Calculations on ordered SrScIn₀.₇₅Ga₀.₂₅ (I4mm) with PBEsol yield a V/N of 30.3 Å³ per atom.
With PBEsol, we obtain for ZrGeO₄ (I4₁/amd) an ε(0) of 14.7.
Calculations on In₂SSeTe (P2₁/m) with HSE06+D3(BJ) yield a calculated energy band gap of 0.55 eV.
With r²SCAN+rVV10, we obtain for Ta₂MoCo (P4/mmm) a density of electronic states g(E) within roughly 0.2 eV on either side of the Fermi level of 0.721 states/eV per atom and an average electron speed at the Fermi level of 3.541 10⁵ m/s.
With r²SCAN+SOC, we obtain for Ca₃Ga₂As₄ (C2/c) a V/N of 24.3 Å³ per atom.
Experiment gives La2Zr2O7 (Fd-3m) a bulk modulus of 168 GPa (powder, synchrotron XRD in a diamond anvil cell). Calculations on La₂Zr₂O₇ (C2/m) with r²SCAN yield a bulk modulus B of 99 GPa.
With PBEsol, we obtain for CsRbInGaO4 (I-4) a bulk modulus B of 56 GPa.
With HSE06, we obtain for Ca₂PdZn₃ (R3̄m) a calculated energy band gap of 0.00 eV.
Calculations on BaAlIn3 (I4mm) (on the lattice of BaMgIn3) with HSE06 yield a calculated energy band gap of 0.00 eV.
With MS0, we obtain for LuLaN2 (R-3m) (remark: doubtful: it includes the strain energy of another functional's geometry) a heat of formation of -1.57 eV per atom.
Calculations on GaCl₂Br (C2/m) (at 1.5 GPa) with HSE06+D3 yield a frequency of the lowest Γ-point optical mode (negative values denote imaginary frequencies) of 25.11 cm⁻¹.
With WC, we obtain for MgZnCdSSe₂ (Cc) a calculated energy band gap of 1.50 eV.
Calculations on tetragonal YSi₂ with PET-OMat-S (machine-learned potential) (remark: without LO-TO splitting) yield a highest-frequency Γ mode without LO–TO splitting of 392 cm⁻¹.
Calculations on ZrSe₂ (P6₃/mmc) with LDA yield a density of electronic states g(E) within roughly 0.2 eV on either side of the Fermi level of 0.336 states/eV per atom.
Calculations on Mn2Ru4Al3In3 (I4/mmm) with r²SCAN (remark: doubtful: two programs disagree under PBEsol) yield a total magnetic moment per atom of 0.62 μB per atom.
Calculations on wurtzite InN (P63mc) (+3% uniaxial strain along [1-100]) with PBEsol yield a strain-induced change in total energy of 6.312 meV atom⁻¹ and a tension-positive uniaxial stress of 4.663 GPa.
With PBEsol, we obtain for ScAuAg₂ (P4mm) a V/N of 17.8 Å³ per atom.
With HSE06, we obtain for In2GaAs3 (P3m1) a calculated min. direct gap of 0.382 eV.
Calculations on Na₂Mg₂PBi (P4mm) with PBEsol yield a V/N of 24.7 Å³ per atom.
Calculations on Cs₂PtH₂ (I4/mmm) with MS2 yield a V/N of 26.2 Å³ per atom.
With HSE12s, we obtain for TaAu (Cmcm) (remark: without LO-TO splitting) a highest-frequency Γ mode without LO–TO splitting of 179 cm⁻¹.
With r²SCAN, we obtain for NaTiSe2 (I-4m2) a density of electronic states g(E) within roughly 0.2 eV on either side of the Fermi level of 0.453 states/eV per atom, an average electron speed at the Fermi level of 1.674 10⁵ m/s, a spin polarization near E_F of 99.76 %, a C11 of 54.42 GPa, a C12 of 16.79 GPa and a C13 of 17.59 GPa.
With LDA, we obtain for AlB₂ (P6/mmm) a V/N of 8.3 Å³ per atom.
Calculations on CaSr3S4 (P4/mmm) with HSE06 yield a calculated energy band gap of 3.44 eV.
Calculations on MgZn2Sc2O6 (R3m) with SevenNet-l3i5 (machine-learned potential) yield a heat of formation of -2.55 eV per atom.
Calculations on Zr₆AlGa₂N₃ (C2/m) with LDA yield a calculated energy band gap of 0.00 eV.
With PBEsol, we obtain for Au₂GeSe₃ (Cc) a V/N of 23.6 Å³ per atom.
Calculations on B4PAsSb2 (Amm2) (+1.5% biaxial strain in the (010) plane) with r²SCAN (remark: without LO-TO splitting) yield a highest-frequency Γ mode without LO–TO splitting of 689 cm⁻¹.
Calculations on TaSi₄C₅ (P3m1) with PBEsol yield a heat of formation of -0.09 eV per atom.
Calculations on IrRu₂ (Immm) with r²SCAN+SOC yield a heat of formation of 0.00 eV per atom.
With ωB97X, we obtain for Mg2Al2Te4Se (P-3m1) (+1% uniaxial strain along [1-100], other dimensions held) a calculated energy band gap of 5.76 eV.
With r²SCAN, we obtain for Zr₃N₂ (R3̄m) (at 3 GPa) (remark: without LO-TO splitting) a highest-frequency Γ mode without LO–TO splitting of 494 cm⁻¹.